Simulation summary

Calculations on Ca2RhN2 (space group I4/mmm) with r2SCAN yield a V/N of 15.8 Å³/atom.
As measured, EuMgPd (Pnma) has a volume of 23.96 Å³/atom (diffraction). With r2SCAN, we obtain for EuMgPd (space group Pnma) a V/N of 23.4 Å³/atom.
Calculations on MnRh2Zn6 (space group C2/m) with r2SCAN yield a V/N of 13.8 Å³/atom.
With r2SCAN, we obtain for LaMgPd4Zn2 (space group R-3m) a V/N of 17.6 Å³/atom.